Q: What does DFT (PBEsol) give for spinel ZnGa2O4?
A: The lowest optical phonon at the zone centre (negative if imaginary) is 127.0 cm⁻¹, the mean electronic relative permittivity is 4.196, the long-wavelength refractive index (mean over directions) is 2.048 and the birefringence (extraordinary less ordinary index) is 0.000.
Experiment gives it an electronic permittivity of 3.78 (single crystal, infrared ellipsometry) and a refractive index of 1.948 (spinel, single crystal, at 600 nm, ellipsometry).

Q: What does DFT (PBEsol) give for WPt2 (Immm)?
A: The lowest optical phonon at the zone centre (negative if imaginary) is 111.8 cm⁻¹.

Task: estimate the PET-OMat-S (machine-learned potential) result for YNi2B2Ge (I4/mmm).
Answer: lowest optical phonon at the zone centre (negative if imaginary) -93.23 cm⁻¹

Q: What does PET-MAD-S 1.6 (machine-learned potential) give for ScVPSb (P63mc)?
A: The lowest optical phonon at the zone centre (negative if imaginary) is 85.33 cm⁻¹.

Task: estimate the SevenNet-0 (machine-learned potential) result for a sheet of NbReS4 (+4.8% biaxial strain in its plane).
Answer: lowest optical phonon at the zone centre (negative if imaginary) 69.23 cm⁻¹

Task: estimate the PET-OMat-S (machine-learned potential) result for fluorite-type PtIn2 (+2% biaxial strain in the (001) plane, other dimensions held).
Answer: lowest optical phonon at the zone centre (negative if imaginary) 110.7 cm⁻¹

Task: estimate the DFT (PBEsol) result for hexagonal LaBr3 (P63/m).
Answer: lowest optical phonon at the zone centre (negative if imaginary) 73.12 cm⁻¹, mean electronic relative permittivity 4.640, long-wavelength refractive index (mean over directions) 2.154 and birefringence (extraordinary less ordinary index) 0.104
Experimentally, LaBr3 (P63/m) has a refractive index of 2.05 (Ce-doped).

Q: What does BLYP give for rutile SnO2 (P42/mnm) (+3.6% biaxial strain in the (001) plane)?
A: The lowest optical phonon at the zone centre (negative if imaginary) is 112.6 cm⁻¹.

Task: estimate the MACE-MPA-0 (machine-learned potential) result for PtAl7 (Pmmm).
Answer: lowest optical phonon at the zone centre (negative if imaginary) 57.56 cm⁻¹

Task: estimate the PET-OMAD-S (machine-learned potential) result for PtInTl (F-43m) (on the lattice of PtInAl).
Answer: lowest optical phonon at the zone centre (negative if imaginary) 148.5 cm⁻¹

Q: What does PET-OMAD-S (machine-learned potential) give for MgCdZn2S4 (P3m1)?
A: The lowest optical phonon at the zone centre (negative if imaginary) is 41.90 cm⁻¹.

Q: What does SevenNet-0 (machine-learned potential) give for PrN (Fm-3m) (+1% biaxial strain in the (001) plane)?
A: The lowest optical phonon at the zone centre (negative if imaginary) is 148.9 cm⁻¹.

Q: What does PET-OMat-S (machine-learned potential) give for MgCdPbGeO6 (R3)?
A: The lowest optical phonon at the zone centre (negative if imaginary) is 99.20 cm⁻¹.

Q: What does rVV10 give for hcp Al (-0.5% biaxial strain in the (0001) plane)?
A: The lowest optical phonon at the zone centre (negative if imaginary) is 136.9 cm⁻¹.

Q: What does SevenNet-l3i5 (machine-learned potential) give for ordered LiCl0.2Br0.8 (I4/mmm)?
A: The lowest optical phonon at the zone centre (negative if imaginary) is -44.11 cm⁻¹.

Task: estimate the DFT (PBEsol) result for YAlO3 (R-3c) (on the lattice of LaAlO3).
Answer: lowest optical phonon at the zone centre (negative if imaginary) -99.42 cm⁻¹, mean electronic relative permittivity 4.289, long-wavelength refractive index (mean over directions) 2.071 and birefringence (extraordinary less ordinary index) -0.045
In experiments on unstrained YAlO3 (Pnma), the refractive index is 1.95 (298 K, Ce-activated) and the size of the birefringence is 0.017 (single crystal, at 589 nm). In experiments on unstrained YAlO3 (orthorhombic distorted perovskite (Pbnm), Pnma), the electronic permittivity is 3.677 (single crystal, along a, 300 K, spectroscopic ellipsometry).

Task: estimate the DFT (PBE) result for BiAlPAs (Pmm2).
Answer: lowest optical phonon at the zone centre (negative if imaginary) 61.85 cm⁻¹

Q: What does PET-OMat-S (machine-learned potential) give for zinc-blende GaP (F-43m) (+1% uniaxial strain along [110])?
A: The lowest optical phonon at the zone centre (negative if imaginary) is 341.2 cm⁻¹.

Q: What does MACE-MPA-0 (machine-learned potential) give for VTaNb2N4 (R-3m)?
A: The lowest optical phonon at the zone centre (negative if imaginary) is -51.35 cm⁻¹.

Task: estimate the PET-OMAD-S (machine-learned potential) result for PbMoO5 (Amm2).
Answer: lowest optical phonon at the zone centre (negative if imaginary) -281.3 cm⁻¹

Q: What does MACE-MPA-0 (machine-learned potential) give for Ta3NiSi4 (Pm)?
A: The lowest optical phonon at the zone centre (negative if imaginary) is 79.08 cm⁻¹.

Task: estimate the MACE-MPA-0+D3(BJ) (machine-learned potential) result for a sheet of Sc2Se2Te.
Answer: lowest optical phonon at the zone centre (negative if imaginary) 59.75 cm⁻¹

Q: What does PET-OMat-S (machine-learned potential) give for Mn3Fe3Sn2 (P-6m2)?
A: The lowest optical phonon at the zone centre (negative if imaginary) is 106.0 cm⁻¹.

Q: What does DFT (PBE) give for YFeO3 (Pm-3m)?
A: The lowest optical phonon at the zone centre (negative if imaginary) is -122.7 cm⁻¹.